DFT results

M06-2X predicts that triclinic PdSe2Br6 [P-1] (at 4 GPa) has a computed bandgap energy of 4.28 eV.
WC+SOC predicts that ScNi2In [Fm-3m] has a computed bandgap energy of 0.00 eV.
GGA-PBEsol gives TbRu2B2 [I4/mmm] a formation energy per atom of -0.46 eV/atom.
HSE gives tetragonal ordered Mg0.4Zn0.6Te [I-4m2] a computed bandgap energy of 2.46 eV.
SevenNet-0+D3(BJ) (machine-learned potential) gives trigonal SrCuO6I [P312] (+1.5% uniaxial strain along [1-100]) a volume per atom of 13.9 Å^3/atom.
HISS predicts that orthorhombic Cu2GeS2Se [Imm2] has a volume per atom of 19.5 Å^3/atom.
HSE gives BiSe [Fm-3m] (remark: without LO-TO splitting) a highest optical phonon frequency at Γ of 97 cm-1. When BiSe (P-3m1) is measured, the highest zone-centre phonon is 156 cm⁻¹ (single crystal, Raman at room temperature).
GW (G0W0@r2SCAN) predicts that orthorhombic PbHfO3 (lead hafnate) [Ima2] has a computed minimum vertical band gap of 3.021 eV. Experiment gives PbHfO3 (perovskite, Pbam) a band gap of 3.4 eV (optical measurement).
GLLB-SC predicts that CdHgZn2S4 [P-42m] has a direction-averaged hole mass m_h (harmonic mean) of 0.344 m_e.
MACE-MPA-0 (machine-learned potential) gives monoclinic Al2Cu2S2TeSe [Cm] (remark: without LO-TO splitting) a highest optical phonon frequency at Γ of 361 cm-1.
GGA-PBEsol predicts that tetragonal ordered Mg0.2Hg0.8O [I4/m] (on the lattice of MgCd4O5) (remark: without LO-TO splitting) has a highest optical phonon frequency at Γ of 440 cm-1.
HSE gives cubic LiMgHgSb [F-43m] (on the lattice of LiMgHgBi) a computed minimum vertical band gap of 0.521 eV.